LaYH₆O₆ (#174), +2.4% equibiaxial strain in (0001), other strain components zero | PBEsol | electron effective mass: 0.55 electron masses
Fe₂CoPd (#65) | PET-OMat-S (machine-learned potential) (remark: without LO-TO splitting) | highest zone-center phonon: 299 cm⁻¹
2H-germanium, ε_biax = -2.4% in the (101̄0) plane | LDA | volume: 22.0 Å³ per atom; vs expt.: unstrained Ge (Fd-3m): volume 22.63 Å³/atom (diffraction)
Ga8TeSe7 (P3m1) | PET-OMat-S+D3(BJ) (machine-learned potential) | formation energy: -0.51 eV per atom
vacancy-ordered double perovskite caesium hexachloromolybdate(IV) | HSE03 | theoretical band gap: 0.00 eV
Cs2TaNbS6 (Fm-3m) | PBE | volume: 24.0 Å³ per atom
Sc₄InN₅ (#166) | LDA (remark: doubtful: it includes the strain energy of another functional's geometry) | formation energy: -1.85 eV per atom
FeNi₂ (#69) | LDA | magnetic moment: 1.28 μB per atom; vs expt.: FeNi2 (alloy, Fm-3m): saturation moment per atom 1.444 μB (2 K, SQUID)